DFT results

Calculations on Nb₂Ta₂CN₃ in Pm with DFT (r2SCAN) yield an E_form of -1.10 eV/atom.
With OFR2, we obtain for C15 NbCr2 in Fd-3m a mean atomic volume of 13.5 Å^3/atom. As measured, it has a volume of 14.13 Å³/atom (diffraction).
With DFT (r2SCAN), we obtain for BaRuAs in P4/nmm a mean atomic volume of 29.2 Å^3/atom.
Calculations on La2YScO8 in Cm with MACE-MPA-0+D3(BJ) (machine-learned potential) yield an E_form of -3.11 eV/atom.
With DFT-PBEsol, we obtain for Sr₂PtO₄ in Cmmm (on the lattice of Ca2PtO4) a calculated smallest direct gap of 1.041 eV.
With SevenNet-0 (machine-learned potential), we obtain for TaTi₃CN₃ in P-6m2 a bulk modulus B of 221 GPa.
Calculations on TlGa₂AlAs₄ in I-42m with DFT-PBEsol yield a mean atomic volume of 24.4 Å^3/atom.
With rVV10, we obtain for Ca₄O₄BrCl₃ in Cm (remark: doubtful) a me* of 1.33 m_0.
With hybrid DFT (HSE06), we obtain for HgMn₃S₂Te₂ in R3m (remark: not the ground state) a largest atomic spin magnetic moment of 4.625 μ_B.
Calculations on InGaAl4N3P3 in Cm (-3% uniaxial strain along [100]) with DFT-PBEsol yield a mean atomic volume of 15.5 Å^3/atom.
With DFT (LDA), we obtain for La₂MnFeO₆ in R-3 (remark: doubtful: it includes the strain energy of another functional's geometry) an E_form of -2.85 eV/atom.
Calculations on Nb₆RhGa in Pm-3 with DFT (r2SCAN) yield a calculated E_gap of 0.00 eV.
With DFT-PBEsol, we obtain for Cd2Zn2SSe3 in P3m1 an elastic stiffness coefficient c13 of 40.82 GPa, an elastic stiffness coefficient c33 of 110.2 GPa, an elastic stiffness coefficient c44 of 16.33 GPa, a VRH Poisson's ratio of 0.348, a polycrystalline P-wave velocity of 4.035 km s⁻¹ and a transverse acoustic velocity vT in polycrystalline form of 1.947 km s⁻¹.
Calculations on delafossite PtCoO₂ (-1.5% biaxial strain in the (10-10) plane) with PET-OMat-S (machine-learned potential) (remark: without LO-TO splitting) yield a highest Γ-point phonon frequency of 728 cm⁻¹. Measurements on unstrained PtCoO2 (delafossite, R-3m) find a highest zone-centre phonon of 728 cm⁻¹ (A1g, highest of Raman-active modes only, Raman scattering).
Calculations on K₃CrMo₂O₆ in C2/m with DFT-PBEsol (remark: not the ground state) yield an average distance from the K site to its 6 nearest neighbors of 2.576 Å.
Calculations on NaLiCa₂SbP in Pm with HSEsol yield a me* of 0.37 m_0.
With DFT (r2SCAN), we obtain for AlSbF₆ in C2/m a calculated E_gap of 5.07 eV.
With PET-OMAD-S (machine-learned potential), we obtain for ZrRh₂Zn in Fm-3m a mean atomic volume of 15.0 Å^3/atom.
Calculations on WPt₂Ni in Pmmm with DFT-PBEsol (remark: without LO-TO splitting) yield a highest Γ-point phonon frequency of 221 cm⁻¹.
With MACE-MPA-0 (machine-learned potential), we obtain for MnFeB2 in Amm2 a bulk modulus B of 210 GPa.
Calculations on AgIn2BiS2 in I-4m2 with DFT (r2SCAN) yield a theoretical density of 5.863 g/cc, an average nearest-neighbour interatomic distance of 2.616 Å, a unit cell dimension a of 4.380 Å, a unit cell dimension c of 18.03 Å and an average distance from the Bi site to its 4 nearest neighbors of 2.844 Å.
Calculations on SnPbTe₂ in P4/mmm with PET-OMAD-S (machine-learned potential) yield a G_VRH of 21.03 GPa, an isotropic Young's modulus in the Voigt–Reuss–Hill (VRH) scheme of 54.22 GPa, a highest Γ-point phonon frequency of the simulation cell of 83.18 cm⁻¹, a mixing enthalpy with respect to Fm-3m PbTe and Fm-3m SnTe of 4.980 meV atom⁻¹, a VRH Poisson's ratio of 0.289 and a polycrystalline P-wave velocity of 3.082 km s⁻¹.
With DFT-PBEsol, we obtain for CaRu₂SiGe in I4mm an elastic stiffness coefficient c33 of 166.8 GPa, an elastic stiffness coefficient c44 of 56.78 GPa, an isotropically averaged Drude plasma energy of 2.908 eV, a ħω_p,ab of 3.281 eV, a Drude plasma energy ħω_p along the c axis of 1.958 eV and a product of resistivity and electron mean free path, averaged over directions of 23.96 10⁻¹⁶ Ω m².
With r2SCAN+D3(BJ)+SOC, we obtain for Mg₂RuGa₃ in R-3m (-2% biaxial strain in the (0001) plane) a near-Fermi-level density of states (DOS, window half-width ≈ 0.2 eV) of 0.339 states/eV per atom, an E(ε) − E(0) of 8.285 meV atom⁻¹ and a direction-averaged in-plane stress σip (positive for tension) of -4.350 GPa.